Task: estimate the hybrid DFT (HSE06) result for a (11-20) slab of magnesium tin arsenide (MgSnAs<sub>2</sub>) (roughly 9 angstroms thick, using the ordered phase's crystallographic axes, outermost arsenic atoms replaced by bismuth).
Answer: calculated minimum direct band gap 0.805 eV

Task: estimate the DFT (PBEsol) result for La3BiAl4O12 in Im-3m.
Answer: enthalpy of formation -3.13 eV atom⁻¹

Q: What does PW91 give for a neutral Al-site vacancy (V_Al) (6-fold site) in monoclinic Al2GaInO6 in Cm, no. 8 (30 atoms per supercell)?
A: The total magnetic moment per cell is 2.999 μ_B and the largest single-site spin moment (m<sub>max</sub>) is 0.512 μ_B.

Task: estimate the PBE+D3(BJ) result for a neutral Se-on-W antisite in tungsten molybdenum selenide (WMoSe<sub>4</sub>) in P-3m1 (36-atom simulation cell) (remark: doubtful).
Answer: total magnetic moment per cell 0.456 μ_B and largest single-site spin moment (m<sub>max</sub>) 0.104 μ_B

In experiments on SiO2 (amorphous), the electron affinity is 0.9 eV (300 K, approximate).
Task: estimate the PBE+D3(BJ) result for the (0001) surface of alpha-quartz SiO2 in P3221 (7.3 Å film).
Answer: electron affinity (EA) 4.94 eV

Task: estimate the MACE-MPA-0 (machine-learned potential) result for the (001) surface of SrMgO2 in Pnma (5.7 Å film).
Answer: E<sub>surf</sub> 0.97 J/m^2

Experiment gives Na2Se (Fm-3m) a volume of 26.31 Å³/atom (diffraction).
Q: What does r²SCAN+D3(BJ) give for antifluorite Na<sub>2</sub>Se in Fm-3m?
A: The volume is 25.3 A^3/atom.

Task: estimate the DFT (PBE) result for the (110) face of lanthanum iridium arsenide (LaIr<sub>2</sub>As<sub>2</sub>) in P4/nmm (6.5 Å thin film).
Answer: density of electronic states g(E) within roughly 0.2 eV on either side of the Fermi level 0.579 states/eV per atom

Task: estimate the DFT (PBE) result for the (110) face of Heusler MnNi<sub>2</sub>Sb (8.4 Å thin film).
Answer: E<sub>vac</sub> − E<sub>F</sub> 4.37 eV

Task: estimate the r²SCAN+rVV10 result for a neutral Al vacancy defect in bismuth iron aluminum oxide (BiFe<sub>2</sub>AlO<sub>6</sub>) in R3 (40-atom simulation cell).
Answer: total magnetic moment per cell 3 μ_B and largest single-site spin moment (m<sub>max</sub>) 3.782 μ_B

When YS (cubic, Fm-3m) is measured, the density is 4.92 g/cm³.
Q: What does DFT (PBEsol) give for yttrium sulfide (YS) in Immm?
A: The length of lattice vector a is 3.856 Å, the unit cell dimension b is 3.866 Å, the c lattice constant is 5.456 Å, the density is 4.941 g/cm³, the mean distance to the closest neighbouring atom is 2.728 Å and the mean bond length at the S site for 6-fold coordination is 2.729 Å.

When the (10-10) surface of ZnO (P63mc) is measured, the electron affinity is 4.6 eV ((10-10) face).
Q: What does DFT-LDA give for the (10-10) face of B4 ZnO (11.4 Å thin film)?
A: The electron affinity (EA) is 5.04 eV.